Calculated properties

| Crystal | Symmetry | System | Theory | Remark | Result | experiment |
|---|---|---|---|---|---|---|
| ordered In₀.₇₅Ga₀.₂₅Se | P3m1 | ε_biax = +0.5% in the (0001) plane | HSE06@PBE | - | theoretical smallest direct gap 0.812 eV | - |
| CaCuNiP₂ | I4̄m2 | - | MACE-MPA-0 (machine-learned potential) | - | bulk modulus 88 GPa | - |
| rutile-type silicon(IV) oxide | - | - | rSCAN | - | theoretical band gap 6.20 eV | optical gap = 8.75 eV (single crystal, 290 K, optical absorption threshold) |
| B1 cadmium monosulfide | - | at 3 GPa | DFT (PBE) | - | enthalpy relative to the wurtzite structure 41.56 meV/atom | - |
| cesium hexafluoroniobate(V) | R3̄ | under uniaxial strain of -1.5% in the [0001] direction, other dimensions fixed | HSE06@PBE | - | theoretical smallest direct gap 8.352 eV | - |
| LaAs₃O₈ | Cm | - | DFT (PBEsol) | - | theoretical smallest direct gap 2.516 eV | - |
| NbW2Mo | Pmmm | -1% biaxial strain in the (001) plane | PET-OMat-S (machine-learned potential) | - | energy relative to the unstrained cell 4.181 meV/atom; mean in-plane stress, positive in tension -4.127 GPa | - |
| boron nitride | P6̄m2 | ε_biax = +2% in the (0001) plane | HSE06 hybrid DFT | - | theoretical band gap 5.58 eV | unstrained BN (P-6m2): optical gap = 6.04 eV (deep-UV cryogenic micro-photoluminescence of the exciton) |
| ordered InSb₀.₂₅P₀.₇₅ | P4̄3m | - | r²SCAN+D3(BJ)-ATM | - | volume 27.6 Å³ per atom | - |
| tantalum tetratelluride | P4/mcc | - | DFT (PBEsol) | doubtful | lowest optical phonon at the zone centre (negative if imaginary) 11.63 cm⁻¹ | - |
| ordered AlSe₀.₅S₀.₅ | Pmn2₁ | at 2 GPa | DFT (PBE) | - | density 2.865 g/cm³; mean distance to the nearest neighbour 2.335 Å; mean distance from the Al site to its 4 nearest neighbours 2.423 Å | - |
| BiSbTe₃ | - | 2D sheet | DFT (PBEsol) | - | electron affinity 4.38 eV | - |
| ordered Mg₀.₅Zn₀.₅O | P3m1 | ε_biax = -2.25% in the (0001) plane | HSE06@PBE | - | theoretical smallest direct gap 3.601 eV | Mg0.5Zn0.5O (alloy, P63mc): band gap = 4.5 eV (film) |
| CoNi₂Si₆ | I4/mmm | ε_biax = +1% in the (110) plane | DFT (PBE) | - | strain normal to the (110) plane -1.115 % | - |
| IrCu₂ | P3̄m1 | ε_biax = -3% in the (0001) plane | CHGNet 0.3.0 (machine-learned potential) | - | volume 12.7 Å³ per atom | - |
| lanthanum aluminium oxide | I4/mcm | under +3% shear between [110] and [001] | DFT (PBEsol) | doubtful | hole mass (harmonic mean over directions) 0.999 m_e | - |
| Al₂B₃N₄As | Cm | - | DFT (PBEsol) | - | theoretical band gap 0.00 eV | - |
| Sc2InBiO6 | Cm | - | DFT-LDA | - | mean electron mass 1.27 electron masses | - |
| PtAg₆CuAl₈ | Pmmm | - | DFT-LDA | - | energy of formation -0.18 eV per atom | - |
| HfZrGe₂O₈ | Amm2 | - | MACE-MPA-0 (machine-learned potential) | - | lowest optical phonon at the zone centre (negative if imaginary) -79.06 cm⁻¹ | - |
| Ca3PF3 | Pm-3m | - | DFT (PBE) | - | mean electron mass 0.65 electron masses | - |
| thallium hexachlorostannate | Fm3̄m | - | r2SCAN meta-GGA | - | volume 28.0 Å³ per atom | volume = 27.53 Å³/atom (diffraction) |
| ordered Ga₀.₅Al₀.₅Sb | P4̄m2 | - | PET-MAD-S 1.6 (machine-learned potential) | - | volume 29.3 Å³ per atom | - |
| V9Co3InGa3 | Pm | - | DFT (PBE) | - | net moment 0.00 μB per atom | - |
| ordered W₀.₂₅Mo₀.₇₅S₂ | Imm2 | ε_biax = +1% in the (010) plane | PBE+D3(BJ) | - | volume 17.6 Å³ per atom | - |
| FePtPdNi | Pmmm | -1.2% biaxial strain in the (001) plane | DFT (PBE) | - | density of states within about 0.2 eV of the Fermi level 0.857 states/eV per atom; mean Fermi velocity 3.002 10⁵ m/s; spin polarisation near the Fermi level -59.80 %; largest spin moment on one atom 3.168 μB; energy relative to the unstrained cell 3.481 meV/atom; mean in-plane stress, positive in tension -3.295 GPa | - |
| anatase (titanium(IV) oxide) | - | ε_biax = -0.75% in the (001) plane | DFT (PBEsol) | - | theoretical smallest direct gap 2.493 eV | unstrained TiO2 (anatase, I41/amd): smallest direct gap = 3.5 eV |
| ordered HfTe₁.₅S₁.₅ | - | 2D sheet | DFT (PBEsol) | - | density of states within about 0.2 eV of the Fermi level 0.226 states/eV per atom | - |
| MnCoB₄ | Pmm2 | ε_biax = -1.2% in the (001) plane | DFT (PBE) | - | density of states within about 0.2 eV of the Fermi level 0.265 states/eV per atom | - |
| rock-salt indium mononitride | - | - | DFT (PBE) | - | energy of formation 0.33 eV per atom | InN (P63mc): formation enthalpy = -17 kJ/mol |
| In₂GaN₃ | Cm | under uniaxial strain of +2.4% in the [001] direction, other dimensions fixed | GFN1-xTB (tight binding) | - | energy relative to the unstrained cell 3.567 meV/atom; uniaxial stress, positive in tension 2.980 GPa | - |
| La₂Co₃ | Cmce | +2% uniaxial strain parallel to [100] | DFT (PBE) | - | density of states within about 0.2 eV of the Fermi level 0.973 states/eV per atom; spin polarisation near the Fermi level -27.65 %; largest spin moment on one atom 0.840 μB; energy relative to the unstrained cell 1.034 meV/atom; uniaxial stress, positive in tension 0.868 GPa | unstrained La2Co3 (Cmce): ordered moment = 0.35 μB (powder, for Co, neutron diffraction) |